First-principles data

When MgSe [P42/mnm] is calculated with r2SCAN meta-GGA, the volume is 27.4 Å³/atom.
We ran r2SCAN meta-GGA on PbCu(OH)4 [P1] (remark: the magnetic order is undecided) and found that its largest local moment is 0.66 μB, its volume magnetization μ0M is 0.11 T and its E(lowest non-FM order) − E(FM) is 0.0 meV per magnetic atom.
We ran r2SCAN meta-GGA on KLiCoO2 [P21/c] and found that its E_form is -1.48 eV atom⁻¹.
When NiAs-type FeS is calculated with r2SCAN meta-GGA, the largest local moment is 3.25 μB, the volume magnetization μ0M is 0.00 T, the absolute value of the spin polarization at EF is 0.0 % and the E(lowest non-FM order) − E(FM) is -141 meV per magnetic atom. In the lab, FeS (P63/mmc) shows an ordered moment of 4 μB (NiAs type, for Fe).
We ran r2SCAN meta-GGA on rhombohedral potassium nickel bismuth sulfide KNi3BiS2 [R-3m] and found that its total magnetic moment per atom is 0.00 μB/atom.
We ran r2SCAN meta-GGA on ScMoFeB2 [Cmmm] and found that its E_form is -0.44 eV atom⁻¹.
We ran r2SCAN meta-GGA on monoclinic titanium molybdenum arsenide Ti2Mo3As4 [C2/m] and found that its volume is 17.4 Å³/atom.
We ran r2SCAN meta-GGA on orthorhombic Ba2InS3Cl [Cmc21] and found that its total magnetic moment per atom is 0.00 μB/atom.
When ThNbAsH [P4/nmm] is calculated with DFT (PBEsol), the volume is 17.1 Å³/atom.
We ran r2SCAN meta-GGA on monoclinic lanthanum tin antimonide LaSnSb4 [P21/m] and found that its bulk modulus is 44 GPa.
We ran HSE06 hybrid DFT on tetragonal K2TeI4 [P4/mmm] and found that its calculated Eg^dir is 1.68 eV.
When MgTaIrPt [Cm] is calculated with r2SCAN meta-GGA, the E_form is -0.57 eV atom⁻¹.
We ran r²SCAN+U on double perovskite Ca2CoWO6 and found that its mass density is 5.97 g/cm3 and its formation energy ΔEcp relative to the most competing phases is -15 meV atom⁻¹.
When tetragonal rubidium lithium tantalum oxide Rb2LiTaO4 [I-4] is calculated with r²SCAN+rVV10, the E_form is -2.51 eV atom⁻¹.
We ran r2SCAN meta-GGA on tetragonal lithium titanium oxide LiTi4O5 [I4/m] and found that its mass density is 5.05 g/cm3, its formation energy ΔEcp relative to the most competing phases is 102 meV atom⁻¹, its cohesive energy is 6.18 eV atom⁻¹ and its density of states at the Fermi level is 0.41 per eV per atom.
When Li5GeN3 [Cc] is calculated with r2SCAN meta-GGA, the volume is 9.1 Å³/atom.
When cubic lithium copper antimonide Li2CuSb [F-43m] is calculated with HSEsol, the E_form is -0.53 eV atom⁻¹.
When orthorhombic RbOH [Pbcm] is calculated with r2SCAN meta-GGA, the calculated Eg^dir is 4.05 eV.
When tetragonal rubidium potassium molybdenum fluoride RbKMo2F6 [I4/mmm] is calculated with r²SCAN+U, the volume is 18.4 Å³/atom.
When ε-Ag2V4O11 [C2/m] is calculated with r2SCAN meta-GGA, the mass density is 4.73 g/cm3, the formation energy ΔEcp relative to the most competing phases is 24 meV atom⁻¹ and the cohesive energy is 5.37 eV atom⁻¹.
When hexagonal cesium holmium sulfide CsHoS2 [P63/mmc] is calculated with r²SCAN+rVV10, the E_form is -2.18 eV atom⁻¹.
When Ba2PdF6 [Cmce] is calculated with r2SCAN meta-GGA, the mass density is 5.01 g/cm3, the formation energy ΔEcp relative to the most competing phases is -3 meV atom⁻¹ and the cohesive energy is 4.77 eV atom⁻¹.
When NiBe2 [Pnma] is calculated with r2SCAN meta-GGA, the calculated energy gap is 0.00 eV.
When orthorhombic cesium mercury aluminum fluoride CsHg2AlF6 [Pmmm] is calculated with r2SCAN meta-GGA, the E_form is -2.70 eV atom⁻¹.
When EuI2 [Pnma] is calculated with r²SCAN+rVV10, the E_form is -1.83 eV atom⁻¹. Measurements on EuI2 (P21/c) find a formation enthalpy of -574.6 kJ/mol (298 K, Knudsen effusion).
When orthorhombic sodium gold phosphide Na2AuP [Cmcm] is calculated with HSEsol, the total magnetic moment per atom is 0.00 μB/atom.
When triclinic NaLiB2O4 [P-1] is calculated with r2SCAN meta-GGA, the total magnetic moment per atom is 0.00 μB/atom.
When orthorhombic rubidium sodium selenide Rb5NaSe3 [Amm2] is calculated with r²SCAN+rVV10, the E_form is -1.26 eV atom⁻¹.
We ran r2SCAN meta-GGA on trigonal HfTeSe [P3m1] and found that its mass density is 7.23 g/cm3 and its formation energy ΔEcp relative to the most competing phases is 8 meV atom⁻¹.
When tetragonal lithium ruthenium zinc phosphide LiRu4ZnP4 [I4mm] is calculated with r2SCAN meta-GGA, the E_form is -0.57 eV atom⁻¹.
We ran r2SCAN meta-GGA on RbBePO4 [F-43m] and found that its mass density is 3.27 g/cm3, its formation energy ΔEcp relative to the most competing phases is 39 meV atom⁻¹ and its cohesive energy is 5.40 eV atom⁻¹.
When trigonal strontium iridium phosphide SrIr2P2 [P3121] is calculated with r2SCAN meta-GGA, the volume is 18.6 Å³/atom.